With SevenNet-l3i5 (machine-learned potential), we obtain for the (100) facet of Sr2Pt2Sn (space group C2/c, monoclinic) (9.8 Å film) a surface energy of 0.55 J/m².

With MS2, we obtain for Ba3In2O6 (space group I4/mmm) a calculated widest gap near the Fermi level of 1.037 eV and a calculated gap between filled and empty levels of 1.037 eV. Experimentally, Ba3In2O6 (I4/mmm) has a band gap of 2.8 eV (tetragonal, powder).

Calculations on RbAgSiF6 (space group P312) with r2SCAN yield a lattice constant a of 5.778 Å and a lattice constant c of 5.331 Å.

Calculations on the (101) facet of BaGd2PdO5 (space group P4/mbm, tetragonal) (8.7 Å film) with HSE03 yield a calculated band gap of 2.04 eV.

With PBEsol, we obtain for a (10-10) slab of barium monoxide (about 8 Å thick, with Sr for the outermost Ba) a calculated smallest direct gap of 1.888 eV.

With r2SCAN, we obtain for Fe3PtPdNi7 (space group Pmm2, orthorhombic) a density of states within about 0.4 eV of the Fermi level of 0.625 states/eV per atom, a spin polarisation near the Fermi level of -57.54 % and a largest spin moment on one atom of 3.353 μB.

With AM05, we obtain for Nb3TaVN5 (space group Cm, monoclinic) (remark: doubtful: it includes the strain energy of another functional's geometry) an energy of formation of -1.23 eV per atom.

With MACE-MPA-0 (machine-learned potential), we obtain for RuNiCu (space group Imm2, orthorhombic) a bulk modulus of 205 GPa.

Calculations on a neutral Zr vacancy in ZrTiSi (space group P31m) (27-atom cell) with HSE06 yield a density of states within about 0.4 eV of the Fermi level of 0.512 states/eV per atom.

With vdW-DF2, we obtain for the (001) facet of Au6CuAl2 (space group Fmmm, orthorhombic) (18.6 Å film) (remark: doubtful: it includes the strain energy of another functional's geometry) a surface energy of 0.60 J/m².

With PBEsol, we obtain for the (11-20) facet of MgSn2As2 (space group R-3m, rhombohedral) (4.0 Å film) a density of states within about 0.2 eV of the Fermi level of 0.453 states/eV per atom.

With r2SCAN, we obtain for the neutral Va(W) defect (next to 4 Ta and 4 W) in Ta4W3 (space group I4/mmm, tetragonal) (35-atom cell, W-rich) a defect formation energy of 3.91 eV.